DFT results

Stillinger-Weber (force field) run on Hg5S2SeTe2 (space group R3m) (remark: without LO-TO splitting) finished: highest phonon wavenumber at q = 0 (without LO–TO splitting) = 331 cm-1
PET-OMat-S (machine-learned potential) run on Ti2PdNi3Al2 (space group P-4m2), +4.5% shear strain between [001] and [100] (remark: without LO-TO splitting) finished: highest phonon wavenumber at q = 0 (without LO–TO splitting) = 345 cm-1
DFT-r2SCAN run on α-quartz GeO2, -1.6% axial strain in the [1-100] direction (remark: without LO-TO splitting) finished: highest phonon wavenumber at q = 0 (without LO–TO splitting) = 944 cm-1 [measured: unstrained GeO2 (P3121): highest zone-centre phonon 960 cm⁻¹ (Raman)]
DFT-r2SCAN run on BaIn2MgPd2 (space group P-3m1) (remark: without LO-TO splitting) finished: highest phonon wavenumber at q = 0 (without LO–TO splitting) = 211 cm-1
DFT-r2SCAN run on ScTiV2P2 (space group I4mm) (remark: without LO-TO splitting) finished: highest phonon wavenumber at q = 0 (without LO–TO splitting) = 399 cm-1
HISS run on ScNi4Cu (space group F-43m) (remark: without LO-TO splitting) finished: highest phonon wavenumber at q = 0 (without LO–TO splitting) = 397 cm-1
DFT-PBEsol run on CuIn2SbSe2 (space group I-4m2) (remark: without LO-TO splitting) finished: highest phonon wavenumber at q = 0 (without LO–TO splitting) = 199 cm-1
MEAM (force field) run on PdV2 (space group Fd-3m) (remark: without LO-TO splitting) finished: highest phonon wavenumber at q = 0 (without LO–TO splitting) = 321 cm-1
DFT-PBEsol run on CrB-type SiY, +3% biaxial (100) strain at constant perpendicular cell length (remark: without LO-TO splitting) finished: highest phonon wavenumber at q = 0 (without LO–TO splitting) = 303 cm-1
PET-OMat-S+D3(BJ) (machine-learned potential) run on B2MgS3Se (space group Cm), +1.5% isotropic strain within the (100) plane (remark: without LO-TO splitting) finished: highest phonon wavenumber at q = 0 (without LO–TO splitting) = 755 cm-1
SevenNet-0 (machine-learned potential) run on Cl4CsH2Rb (space group I422) (remark: without LO-TO splitting) finished: highest phonon wavenumber at q = 0 (without LO–TO splitting) = 799 cm-1
DFT-HSE06 run on L21 Au2HfIn (remark: without LO-TO splitting) finished: highest phonon wavenumber at q = 0 (without LO–TO splitting) = 127 cm-1
DFT-HSE06 run on MoCu4Al3 (space group P4/mmm) (remark: without LO-TO splitting) finished: highest phonon wavenumber at q = 0 (without LO–TO splitting) = 351 cm-1
DFT-PBEsol run on LaNSSr (space group R3m) (remark: without LO-TO splitting) finished: highest phonon wavenumber at q = 0 (without LO–TO splitting) = 377 cm-1
DFT (LDA) run on PSi (space group R-3m), pressure: 3 GPa (remark: without LO-TO splitting) finished: highest phonon wavenumber at q = 0 (without LO–TO splitting) = 568 cm-1 [measured: PSi (Cmc21) at ambient pressure: highest zone-centre phonon 554 cm⁻¹ (polarised Raman)]
r2SCAN+D4 run on Rb2Ag2ThO4 (space group C2/m), on the lattice of Rb2Na2ThO4 (remark: without LO-TO splitting) finished: highest phonon wavenumber at q = 0 (without LO–TO splitting) = 545 cm-1
DFT-PBEsol run on C3Sc2Ti4 (space group C2/m) (remark: without LO-TO splitting) finished: highest phonon wavenumber at q = 0 (without LO–TO splitting) = 626 cm-1
PET-OMat-S (machine-learned potential) run on BiIn2PdSn (space group P3m1) (remark: without LO-TO splitting) finished: highest phonon wavenumber at q = 0 (without LO–TO splitting) = 143 cm-1
optB88-vdW run on ReSSe (space group P-3m1) (remark: without LO-TO splitting) finished: highest phonon wavenumber at q = 0 (without LO–TO splitting) = 361 cm-1
DFT-r2SCAN run on BaPdCdGa (space group R3m) (remark: without LO-TO splitting) finished: highest phonon wavenumber at q = 0 (without LO–TO splitting) = 166 cm-1
DFT-HSE06 run on GePb5Sn2 (space group Cmm2) (remark: without LO-TO splitting) finished: highest phonon wavenumber at q = 0 (without LO–TO splitting) = 189 cm-1
DFT-PBEsol run on TaZr2 (space group P6/mmm) (remark: without LO-TO splitting) finished: highest phonon wavenumber at q = 0 (without LO–TO splitting) = 184 cm-1
DFT-r2SCAN run on BeCd3Te4 (space group R3m) (remark: without LO-TO splitting) finished: highest phonon wavenumber at q = 0 (without LO–TO splitting) = 460 cm-1
DFT-r2SCAN run on Ag2AuTi (space group I4/mmm) (remark: doubtful: it relaxed to a cell whose proportions differ from the given one's by over 8%; without LO-TO splitting) finished: highest phonon wavenumber at q = 0 (without LO–TO splitting) = 212 cm-1
DFT-HSE06 run on Al3As2GaPSb (space group Pm), +1% isotropic strain within the (001) plane (remark: without LO-TO splitting) finished: highest phonon wavenumber at q = 0 (without LO–TO splitting) = 410 cm-1
DFT-PBEsol run on HgMg2Se4Zn (space group P3m1) (remark: without LO-TO splitting) finished: highest phonon wavenumber at q = 0 (without LO–TO splitting) = 310 cm-1
PET-OMat-S (machine-learned potential) run on As3In6NP2 (space group P3m1) (remark: without LO-TO splitting) finished: highest phonon wavenumber at q = 0 (without LO–TO splitting) = 477 cm-1
DFT-PBEsol run on N2SiZn (space group R-3m) (remark: without LO-TO splitting) finished: highest phonon wavenumber at q = 0 (without LO–TO splitting) = 722 cm-1
SevenNet-0 (machine-learned potential) run on Sc2RuAgC (space group P4/mmm) (remark: without LO-TO splitting) finished: highest phonon wavenumber at q = 0 (without LO–TO splitting) = 691 cm-1
DFT (LDA) run on NaCaBi (space group F-43m) (remark: without LO-TO splitting) finished: highest phonon wavenumber at q = 0 (without LO–TO splitting) = 169 cm-1
DFT-HSE06 run on ordered Cs0.75Rb1.25Te (space group Pm) (remark: without LO-TO splitting) finished: highest phonon wavenumber at q = 0 (without LO–TO splitting) = 92 cm-1
DFT-HSE06 run on TiW2C2 (space group Immm) (remark: without LO-TO splitting) finished: highest phonon wavenumber at q = 0 (without LO–TO splitting) = 730 cm-1